Formula; Symmetry; System; Theory; Result; measured
L12 FePd3; No. 221; -; r2SCAN; "D_calc 10.83 g/cm³; formation energy with respect to competing phases 2 meV/atom; energy of cohesion 4.40 eV per atom; density of states at the Fermi energy 0.46 per eV per atom"; -
As1 Bi1 Se3; No. 160; -; r²SCAN+rVV10; cell volume per atom 26.0 A^3/atom; -
As1 Nb1 Tc2; No. 225; -; r2SCAN; bulk elastic modulus 243 GPa; -
Bi2 Ge1 O5; No. 36; -; HSE06; calculated band gap 3.72 eV; Bi2 Ge1 O5 (orthorhombic, Cmc21): optical gap 3.35 eV (powder, nanostructure, from absorption edge near 370 nm, nanosheet microflowers, UV-vis diffuse reflectance)
Mg4 S15 Te1 Zn12; No. 160; -; r2SCAN; total magnetic moment per atom 0.00 μ_B/atom; -
Rh1 Sn3 Sr3; No. 12; neutral Vac_Sn; r2SCAN; total magnetic moment change ΔM upon vacancy formation 0.00 Bohr magnetons; -
In1 Ni1 Sb1(111) surface; No. 216; -; r2SCAN; r2SCAN E_ads(H2O, molecular) -0.21 eV; -
Lu1 O2 Rb1; No. 166; -; r2SCAN; cell volume per atom 16.2 A^3/atom; volume 15.98 Å³/atom (diffraction)
Ir3Si4; Pnma; -; r2SCAN; "particle elongation (Gibbs–Wulff construction) 1.13; degree of flatness of the equilibrium particle shape 1.08; fraction of the Wulff shape covered by the predominant {hkl} family 37 %; weighted surface energy of the Wulff shape 1.79 J/m2; formation energy of a 5 nm nanoparticle -0.498 eV per atom; equilibrium crystal shape (ECS) sphericity Ψ 0.93"; -
Ba3ZnNb2O9; P-3m1; -; r2SCAN; formation energy per atom -3.02 eV per atom; -
Cu2CdSnTeSe3; Cm; neutral Se vacancy, Se-rich; r²SCAN+rVV10; formation enthalpy 1.82 eV; -
ordered Ba0.5Ca0.5Cl2; No. 13; -; a hybrid's calculation of manganese's light (HSE06 ΔSCF on r²SCAN+U's structure, scaled to measurement); Mn²⁺ photoluminescence (PL) energy 2.126 eV; -
I3 Y2; No. 12; -; vdW-DF3-opt2; cell volume per atom 35.6 A^3/atom; -
O5 Y2 Zr1; No. 63; -; r2SCAN; total magnetic moment per atom 0.00 μ_B/atom; -
TiCoGe; P-62m; (10-11) surface; r2SCAN; surface energy γ 2.08 J/m2; -
Cu3 Sb1 Se4; No. 31; -; r2SCAN; "shear modulus G 24 GPa; tensile modulus 65 GPa"; Cu3 Sb1 Se4 (I-42m): shear modulus 19 GPa (298 K), Young's modulus 53 GPa (298 K)